Calculated properties

[HISS] ZrMnIrGe [F-43m]: calculated min. direct gap = 2.196 eV, hole conductivity effective mass (directional harmonic mean) = 0.275 m_0, Hill shear modulus = 118.4 GPa, Young's modulus (Voigt–Reuss–Hill average) = 301.3 GPa, stiffness matrix element C11 = 363.1 GPa, stiffness matrix element C12 = 149.1 GPa
[M06-SX] CdGaPSe [R3m]: calculated min. direct gap = 1.615 eV
[HSE06 hybrid DFT] Al6N2P3As [P3m1], at 2 GPa: calculated min. direct gap = 0.190 eV
[HSE03] CuCd2GaTe4 [I-42m]: calculated min. direct gap = 1.115 eV
[LC-ωPBE] SbCl5 [P2_1/c]: calculated min. direct gap = 8.519 eV
[LMBJ] SnSe [I4/m]: calculated min. direct gap = 1.731 eV; vs experiment: SnSe (orthorhombic layered, Pnma): smallest direct gap = 1.06 eV (single crystal, 300 K, spectroscopic ellipsometry)
[r2SCAN meta-GGA] LiCuGa2Te4 [I-42m]: calculated min. direct gap = 0.545 eV
[HSE12] Ba4SrCaN2Bi2 [Cmmm]: calculated min. direct gap = 0.459 eV
[TPSSh] Al7P4Sb3 [R3], -3% biaxial strain in the (11-20) plane, other dimensions held: calculated min. direct gap = 1.953 eV
[DD-RSH-CAM] CsNa2PO4 [I-42m], using the CsNa2VO4 cell parameters: calculated min. direct gap = 8.076 eV
[HSE06+D3] Kr [P6_3/mmc]: calculated min. direct gap = 8.639 eV; vs experiment: Kr (solid, Fm-3m): band gap = 11.7 eV
[TASK] LuTaO4 [Cmc2_1], uniaxially strained by +3% along [001], zero transverse strain: calculated min. direct gap = 4.896 eV
[B1WC] CuCdHgGaSe4 [I-4]: calculated min. direct gap = 0.741 eV
[GW (G0W0 from PBEsol)] C2Cl4N3P [Cmcm], at 0.5 GPa: calculated min. direct gap = 5.973 eV
[r2SCAN meta-GGA] RbTaBr6 [R-3m]: calculated min. direct gap = 2.201 eV
[evGW0@r²SCAN] Ga2Al2As3Sb [R3m], using the Ga2Al2P3Sb cell parameters: calculated min. direct gap = 1.649 eV
[r²SCAN+D3(BJ)] C18H4Cl4As4S4 [P-1], +1.5% uniaxial strain along [001]: calculated min. direct gap = 1.012 eV
[HSE06 hybrid DFT] Pb4Cd2O4BrCl3 [P1], +0.75% biaxial strain in the (010) plane: calculated min. direct gap = 3.423 eV, hole conductivity effective mass (directional harmonic mean) = 1.355 m_0
[HSE06+D3] HgCl2 [P-3m1] (remark: doubtful: two programs disagree under rev-vdW-DF2): calculated min. direct gap = 3.473 eV, ΔE relative to Pnma = 57.72 meV atom⁻¹; vs experiment: HgCl2 (Pnma): band gap = 4.4 eV
[TASK] Li3VO4 [I-43m]: calculated min. direct gap = 3.255 eV; vs experiment: Li3VO4 (Pmn21): optical gap = 3.87 eV (single crystal, UV-visible transmission edge)
[r2SCAN meta-GGA] Mg2CdZnS4 [P3m1], +2.4% biaxial strain parallel to (0001), zero out-of-plane strain: calculated min. direct gap = 2.387 eV
[GW (G0W0 from HSE06)] La4Ti3O12 [R-3], (0001)-plane biaxial strain: +0.8%: calculated min. direct gap = 4.930 eV; vs experiment: La4Ti3O12 (R-3): optical gap = 3.9 eV (at an unstated temperature, from a diffuse-reflectance Tauc plot, on a powder)
[DFT (PBEsol)] Mg2Zn4Se5Te [Cm], (100)-plane biaxial strain: +2%: calculated min. direct gap = 0.997 eV
[MN12-SX] Mg3ZnSe3Te [Pmm2]: calculated min. direct gap = 2.579 eV
[DFT-LDA] HfTiS3Se [Pm], +0.5% biaxial strain in the (100) plane (remark: doubtful: the gap is so narrow that the bands may be crossed or inverted): calculated min. direct gap = 0.191 eV
[r2SCAN meta-GGA] GaBAs2 [Cm]: calculated min. direct gap = 0.556 eV
[GW (G0W0 from PBE)] Hf3ZrO8 [P-4m2], -3% biaxial strain parallel to (110), zero out-of-plane strain: calculated min. direct gap = 5.929 eV
[AM05] Ba4Hf3SnO12 [P4/mmm]: calculated min. direct gap = 2.811 eV
[r2SCAN meta-GGA] Pb4Zn4S7Se [P3m1], using the Pb4Cd4S7Se cell parameters: calculated min. direct gap = 0.745 eV
[r²SCAN-L] Rb4HClBr2 [P2/m]: calculated min. direct gap = 4.124 eV
[HSE06 hybrid DFT] K2Zn2STeSe [Cm], using the K2Cd2STeSe cell parameters: calculated min. direct gap = 2.399 eV
[DD-RSH-CAM] Li2CaMgCl6 [R3]: calculated min. direct gap = 8.855 eV